Compound & Space group & Case & measured & Functional & Remark & Result \\
\hline
trigonal MoW2O9 & P-3m1 & - & - & DFT-PBE & doubtful: the gap is so narrow that the bands may be inverted & CBM effective mass 0.21 m₀ \\
orthorhombic YAlO3 (yttrium orthoaluminate) & Imma & - & - & DFT-PBE & - & harmonic average of the effective mass of holes over crystal directions 1.003 m₀ \\
rhombohedral bismuth triiodide & - & freestanding sheet, 2 ML & BiI3 (6-layer polytype, R-3): band gap = 2.8 eV (film, 1 layer, scanning tunnelling spectroscopy) & PBE+D3(BJ) & - & calculated bandgap 2.44 eV \\
hexagonal CoAgCu2 & P-6m2 & (11-20)-oriented surface, t_film = 6.5 Å & - & EAM (force field) & - & specific surface energy 1.44 J/m² \\
orthorhombic Na4Cl3Br & Immm & point defect V_Br^{0}, -0.75% biaxial strain in the (100) plane, 32-atom supercell & - & DFT-PBE & - & average displacement of first-nearest-neighbor atoms away from the defect site -0.060 Å; displacement d_max of the most displaced host atom 0.080 Å \\
tetragonal HfZrO4 (HZO) & I41/a & point defect Cu_Zr, 1 of 4 replaced & - & DFT-PBEsol & - & energy of substitution 11.45 eV \\
rocksalt scandium phosphide & - & (001)-oriented surface, t_film = 13.3 Å & - & DFT-PBE & - & mean distance to the closest neighbouring atom 2.621 Å; height difference between the highest and lowest nuclei in the film 10.78 Å; shortest interatomic distance d_min 2.568 Å \\
tetragonal Cu2Sb (dicopper antimonide) & P4/nmm & (001)-oriented surface, t_film = 12.3 Å & - & DFT (LDA) & - & density of states within about 0.2 eV of the Fermi energy 0.408 states/eV per atom \\
MgZn4O5 & Cm & - & - & DFT-PBEsol & - & CBM effective mass 0.18 m₀ \\
trigonal Mo2SSe3 & P3m1 & point defect V_S^{0}, -1% biaxial strain in the (0001) plane, 24-atom supercell & - & PBE+D3(BJ) & - & average displacement of first-nearest-neighbor atoms away from the defect site -0.026 Å; displacement d_max of the most displaced host atom 0.035 Å \\
Ga2SeS & - & point defect S_Se^{0} in a sheet, 48-atom host supercell, chemical potentials taken from the elemental phases & - & DFT-PBE & - & ΔE_f -0.15 eV \\
triclinic Li2Al2SiGe3O12 & P1 & - & - & SevenNet-0 (machine-learned potential) & - & ΔH_f -2.29 eV per atom \\